Simulation summary

Formula	Symmetry	Case	Theory	Remark	Result	measured
half-Heusler NiYSb	-	geometry optimized with r2SCAN	HSE06	-	calculated band gap 0.4 eV	-
rock-salt YbS	-	-	optB88-vdW	-	volume 22 Å³/atom	volume = 22.87 Å³/atom (diffraction)
cubic BN	-	-	HSEsol	-	TO phonon at Γ 1094 cm⁻¹	zone-centre TO phonon = 130.9 meV (zincblende)
danburite (CaSi2B2O8)	-	-	r²SCAN	-	lattice constant a 8.038 Å; lattice constant b 7.734 Å; lattice constant c 8.773 Å	a = 8.037, b = 7.722, c = 8.757 Å (298 K, diffraction, on the paper's own axes)
trirutile CoSb2O6	-	-	LAK	-	calculated least direct gap 0.12 eV	optical gap = 1.82 eV (powder, UV-visible spectroscopy)
L12-ordered PtFe3	-	-	BLYP	-	net moment 2.1 μB/atom	saturation moment per atom = 2.2 μB (Cu3Au (L1_2) type, ordered, extrapolated to 0 K, magnetization)
tetragonal YLiF4	-	-	revPBE+D3	-	isotropic shear modulus 32.1 GPa; isotropic Young's modulus 84.8 GPa; isotropic Poisson's ratio 0.320; elastic constant C11 118 GPa; elastic constant C12 50.3 GPa; elastic constant C13 56.4 GPa	shear modulus = 32 GPa, Young's modulus = 75 GPa (tetragonal, single crystal, 300 K), Poisson's ratio = 0.33 (tetragonal), C11 = 121 GPa (ultrasonic), C12 = 60.9 GPa (single crystal), C13 = 52.6 GPa (tetragonal, single crystal, 298 K)
rock-salt CaS	Fm-3m, #225	-	r2SCAN+D4	-	highest phonon at Γ with LO-TO splitting 354 cm⁻¹; LO phonon at Γ 354 cm⁻¹	zone-centre LO phonon = 342 cm⁻¹
CsCl-type ZnTm	-	-	AM05	-	elastic constant C33 100 GPa; elastic constant C44 52.3 GPa; elastic constant C66 52.3 GPa	C44 = 52.2 GPa (300 K)
zinc-blende HgTe	-	-	PET-MAD, harmonic, on a structure that the potential relaxed and DFT didn't	-	TO phonon at Γ 97.9 cm⁻¹	zone-centre TO phonon = 118 cm⁻¹ (300 K)
rock-salt CaO	Fm-3m	-	r²SCAN	of the electrons alone, at long wavelengths	refractive index 1.88; birefringence 0.000	refractive index = 1.838 (cubic, at 589 nm, 298 K)
CeB6	Pm-3m	-	BEEF-vdW	-	elastic constant C33 469 GPa; elastic constant C44 82.7 GPa; elastic constant C66 82.7 GPa	C44 = 81 GPa (CsCl-type)
rutile TiO2	-	geometry optimized with r2SCAN	CAM-B3LYP	-	calculated least direct gap 6.50 eV	smallest direct gap = 3.2 eV (rutile)
Be2C	Fm-3m, #225	-	BLYP	-	energy of formation -0.3 eV/atom	formation enthalpy = -117.2 kJ/mol (298 K)
AlPd2	Pnma, #62	-	r²SCAN	-	volume 14 Å³/atom	-
Pb3BiP3O12	Cc, #9	-	revTPSS	-	lattice constant a 10.449 Å; lattice constant b 14.748 Å; lattice constant c 9.037 Å; cell angle β 125.26 degrees	-
cubic Hf3N4	I-43d	-	HSEsol	-	isotropic shear modulus 152 GPa; isotropic Young's modulus 381 GPa; isotropic Poisson's ratio 0.253; elastic constant C11 476 GPa; elastic constant C12 147 GPa; elastic constant C13 147 GPa	-
CdSb	Pbca, #61	geometry optimized at the r²SCAN+rVV10 level	PBEsol-1/2	-	calculated least direct gap 0.58 eV	-
SmCrO3	Pnma	-	r²SCAN	-	energy of formation -3.2 eV/atom	-
V	Im-3m	-	r2SCAN+rVV10	-	spin moment of V 0.00 μB	-
CaTi2O4-type Cr2MgO4	-	-	BEEF-vdW	-	elastic constant C33 333 GPa; elastic constant C44 113 GPa; elastic constant C66 109 GPa	-
SrMgSnSe4	Fdd2	-	r2SCAN+rVV10	-	calculated least direct gap 2.40 eV	-
CrCl2	Pnnm	-	PBE+D3	D3 may have made this false	lattice constant a 5.824 Å; lattice constant b 6.495 Å; lattice constant c 3.398 Å	a = 5.974, b = 6.624, c = 3.488 Å (diffraction, on the paper's own axes)
tetragonal Fe2B	-	-	PBE	-	volume 9 Å³/atom	volume = 9.24 Å³/atom (diffraction)
enargite-type Cu3PS4	-	-	AM05	-	volume 17 Å³/atom	volume = 17.52 Å³/atom (diffraction)
GaN	-	geometry optimized with r2SCAN	r2SCAN with independent particles and G0W0's gap, at 589 nm	-	refractive index 2.25; birefringence 0.0283	refractive index = 2.6 (near the band-gap wavelength)
ZrGeTe4	Cmc21, #36	-	r2SCAN+D4	-	energy of formation -0.6 eV/atom	-
Al3Pt2	P-3m1, #164	-	revPBE+D3	-	lattice constant a 4.167 Å; lattice constant c 5.164 Å	a = 4.207, c = 5.173 Å (Ni2Al3 type, powder XRD with LaB6 standard)
B1 RbBr	-	-	r²SCAN	-	isotropic shear modulus 7.07 GPa; isotropic Young's modulus 18.2 GPa; isotropic Poisson's ratio 0.284; elastic constant C11 34.4 GPa; elastic constant C12 3.8 GPa; elastic constant C13 3.8 GPa	shear modulus = 6.5 GPa (polycrystal, 298 K), Young's modulus = 17 GPa (polycrystal, 298 K), Poisson's ratio = 0.301 (rock salt, single crystal, 300 K, Hill average of measured single-crystal constants, ultrasonic pulse), C11 = 31.6 GPa (NaCl structure, 298 K, adiabatic), C12 = 4.9 GPa (NaCl structure, 298 K, adiabatic)
Al2Fe3Si4	Cmcm, #63	-	optB88-vdW	-	spin moment of Fe 0.00 μB	-
SrNa2GeS4	R3c, #161	-	r2SCAN+D4	-	volume 23 Å³/atom	volume = 23.15 Å³/atom (296 K, diffraction)
fluorite CdF2	Fm-3m, #225	-	PET-OMat (a learned potential that was trained on PBE), at its own relaxed structure and not DFT's	-	energy of formation -2.2 eV/atom	formation enthalpy = -700 kJ/mol, or -2.42 eV/atom (298 K, thermochemical tables)